Computed values

When LiFePb2O6 (R3) is calculated with LDA+U (remark: doubtful: the result may owe much to the strain of another method's geometry), the net magnetic moment is 0.4 μB per atom.
When SnV3Se8 (No. 164) is calculated with rev-vdW-DF2, the net magnetic moment is 0.2 μB per atom.
When a (11-20)-oriented surface of NiCoLa2O6 (No. 148) (10.9 Å film) is calculated with PBEsol, the net magnetic moment is 0.2 μB per atom.
When CuCaCl4 (No. 140) is calculated with PBEsol, the net magnetic moment is 0.1 μB per atom.
When a (100) film of NbNi8 (about 11 Å thick ({110} on the underlying cubic axes), with Cu for the outermost Ni) is calculated with HSE06, the net magnetic moment is 0.3 μB per atom.
When a (110)-oriented surface of Co8Mo (No. 139) (15.8 Å film) is calculated with r2SCAN, the net magnetic moment is 1.5 μB per atom.
We ran optPBE-vdW on a (100)-oriented surface of Co2CaAs2 (No. 129) (6.1 Å film) and found that its net magnetic moment is 0.0 μB per atom.
When OsRuK2O2Cl8 (No. 2) is calculated with HSE06+D3(BJ), the net magnetic moment is 0.1 μB per atom.
We ran r2SCAN on MnFeCoSi (F-43m) and found that its net magnetic moment is 1.0 μB per atom. Measurements on it find a saturation moment per atom of 1.012 μB (5 K, SQUID magnetometry).
We ran BLYP on Ni5PtPdCo2 (No. 8) and found that its net magnetic moment is 0.8 μB per atom.
We ran LDA on a (111)-oriented film of Pt3Co (about 11 Å thick, with Zn for the outermost Co) and found that its net magnetic moment is 0.4 μB per atom.
We ran LDA on GaCoRuV (No. 216) and found that its net magnetic moment is 0.2 μB per atom. As measured, GaCoRuV (alloy, Pm-3m) has a saturation moment per atom of 0.21 μB (5 K, VSM magnetisation isotherm up to 40 kOe).
When a (110)-oriented surface of full-Heusler SnNiRh2 (8.6 Å film) is calculated with PBEsol, the net magnetic moment is 0.3 μB per atom.
We ran SOGGA on a (110)-oriented surface of Ni2CoFe2Mn (No. 123) (3.4 Å film) and found that its net magnetic moment is 2.1 μB per atom.
When Fe2Cs2I5Br (No. 8) is calculated with HSE06, the net magnetic moment is 0.8 μB per atom.
We ran HSE06 on Al4Co8Sc3Zr (No. 221) (remark: doubtful) and found that its net magnetic moment is 0.6 μB per atom.
When a (100)-oriented surface of UPTe (No. 139) (8.0 Å film) is calculated with rVV10, the net magnetic moment is 0.3 μB per atom.
When a (100)-oriented surface of NiPd3 (No. 139) (5.7 Å film) is calculated with MS1, the net magnetic moment is 0.5 μB per atom.
When a (11-20)-oriented surface of V2BaF6 (No. 162) (5.5 Å film) is calculated with HISS (remark: not the ground state), the net magnetic moment is 0.7 μB per atom.
We ran HSE06 on Co4Ni3 (P63/m) and found that its net magnetic moment is 1.5 μB per atom.
When a (110)-oriented surface of FeCrNbTa (No. 99) (6.5 Å film) is calculated with r2SCAN, the net magnetic moment is 0.6 μB per atom.
When a (001)-oriented surface of RuK2Br6 (No. 12) (11.8 Å film) is calculated with v2-sregTM, the net magnetic moment is 0.2 μB per atom.
When Co2Ni3Cu2 (Cm) is calculated with PBEsol, the net magnetic moment is 0.7 μB per atom.
When FeEuO3 (No. 62) is calculated with PBEsol (remark: not the ground state), the net magnetic moment is 1.9 μB per atom. Experimentally, it has a saturation moment per atom of 0.008 μB (orthoferrite, in a saturating field, weak ferromagnetic moment of canted antiferromagnet).
We ran optB88-vdW on a (100)-oriented film of Pd2PtCo3 (about 11 Å thick (on the ordered crystal's own axes)) and found that its net magnetic moment is 1.1 μB per atom.
We ran r2SCAN on a (11-20)-oriented surface of Cu2NiCo (No. 166) (3.7 Å film) and found that its net magnetic moment is 0.6 μB per atom.
When an ultrathin sheet of CoAuF6 (No. 2) (1 layer) is calculated with HSE12, the net magnetic moment is 0.5 μB per atom.
When an ultrathin sheet of VSCl (No. 12) (1 layer) is calculated with HSE12s, the net magnetic moment is 0.7 μB per atom.
When Co2Ag3Cu3 (C2/m) is calculated with PBEsol, the net magnetic moment is 0.4 μB per atom.
When a (010)-oriented surface of Nb2Fe2O7 (No. 12) (8.1 Å film) is calculated with PBEsol, the net magnetic moment is 0.7 μB per atom.
When a (110)-oriented surface of InCoIrHf (No. 216) (9.0 Å film) is calculated with HSE06, the net magnetic moment is 0.3 μB per atom.
We ran HSE06 on RuK2Cl4Br2 (No. 139) and found that its net magnetic moment is 0.2 μB per atom.